orthorhombic NiTa₂O₆ (Pnnm); r2SCAN+U; cell volume per atom 11.4 Å³/atom; vs experiment: NiTa2O6 (P42/mnm): volume = 11.33 Å³/atom (diffraction)
trigonal MnCr₂O₈ (P3̄); r2SCAN+U+rVV10; cell volume per atom 12.9 Å³/atom